First-principles data

Y2MgNiO6 in R-3 was studied in r2SCAN+U, where its band gap pressure coefficient equals 13.9 meV/GPa, its theoretical volume deformation potential of the band gap aV equals -2.26 eV, its theoretical rate of change of the minimum vertical gap with the natural logarithm of volume equals -2.79 eV and its hydrostatic bulk modulus equals 162 GPa.
Hf3O3N2 in Cmc21 was studied in DFT (r2SCAN), where its band gap pressure coefficient equals 7.3 meV/GPa, its theoretical volume deformation potential of the band gap aV equals -1.40 eV, its theoretical rate of change of the minimum vertical gap with the natural logarithm of volume equals -0.69 eV and its hydrostatic bulk modulus equals 193 GPa.
Mg3Cs2SiAs4 in C222, orthorhombic was studied in r2SCAN+rVV10, where its band gap pressure coefficient equals 56.7 meV/GPa, its theoretical volume deformation potential of the band gap aV equals -1.54 eV, its theoretical rate of change of the minimum vertical gap with the natural logarithm of volume equals -1.79 eV and its hydrostatic bulk modulus equals 27.1 GPa.
Within r2SCAN+U, chromium titanium vanadium oxide (CrTiV2O6) in R3, rhombohedral is found to have a band gap pressure coefficient of 1.6 meV/GPa, a theoretical volume deformation potential of the band gap aV of -0.35 eV, a theoretical rate of change of the minimum vertical gap with the natural logarithm of volume of 0.18 eV, a d ln μ/d ln V of the magnetic moment μ of 0.36 and a hydrostatic bulk modulus of 217 GPa.
Within DFT (r2SCAN), lithium actinium copper oxide (LiAc4CuO8) in Cmmm, orthorhombic is found to have a band gap pressure coefficient of -17.6 meV/GPa, a theoretical volume deformation potential of the band gap aV of 2.00 eV, a theoretical rate of change of the minimum vertical gap with the natural logarithm of volume of 1.95 eV and a hydrostatic bulk modulus of 114 GPa.
Within r2SCAN+U, copper cobalt chromium oxide (CuCoCrO4) in P4122, tetragonal is found to have a band gap pressure coefficient of 7.1 meV/GPa, a theoretical volume deformation potential of the band gap aV of -1.32 eV, a theoretical rate of change of the minimum vertical gap with the natural logarithm of volume of -2.16 eV, a d ln μ/d ln V of the magnetic moment μ of 0.94 and a hydrostatic bulk modulus of 186 GPa.
Within r2SCAN+rVV10, BSe in R3m is found to have a band gap pressure coefficient of -172 meV/GPa, a theoretical volume deformation potential of the band gap aV of 5.14 eV and a hydrostatic bulk modulus of 30.0 GPa.
cadmium tin oxide (Cd6SnO8) in Fm-3m, cubic was studied in DFT (r2SCAN), where its band gap pressure coefficient equals 19.9 meV/GPa, its theoretical volume deformation potential of the band gap aV equals -2.61 eV, its theoretical rate of change of the minimum vertical gap with the natural logarithm of volume equals -2.61 eV and its hydrostatic bulk modulus equals 132 GPa.
Measurements on CaV2O6 (C2/m) find a bulk modulus of 49.1 GPa (powder, high-pressure synchrotron X-ray diffraction). calcium metavanadate in C2/m, monoclinic was studied in DFT (r2SCAN), where its band gap pressure coefficient equals -9.9 meV/GPa, its theoretical volume deformation potential of the band gap aV equals 0.19 eV, its theoretical rate of change of the minimum vertical gap with the natural logarithm of volume equals 0.84 eV and its hydrostatic bulk modulus equals 19.4 GPa.
InZn2AsO6 in C2/c, monoclinic was studied in DFT (r2SCAN), where its band gap pressure coefficient equals 36.9 meV/GPa, its theoretical volume deformation potential of the band gap aV equals -5.75 eV, its theoretical rate of change of the minimum vertical gap with the natural logarithm of volume equals -6.04 eV and its hydrostatic bulk modulus equals 156 GPa.
Within DFT (r2SCAN), In2CaSi2O8 in P21/c, monoclinic is found to have a band gap pressure coefficient of 32.5 meV/GPa, a theoretical volume deformation potential of the band gap aV of -2.58 eV and a hydrostatic bulk modulus of 79.5 GPa.
Within DFT (r2SCAN), TaBaSbO6 in P-31c, trigonal is found to have a band gap pressure coefficient of 20.1 meV/GPa, a theoretical volume deformation potential of the band gap aV of -1.68 eV, a theoretical rate of change of the minimum vertical gap with the natural logarithm of volume of -1.68 eV and a hydrostatic bulk modulus of 83.6 GPa.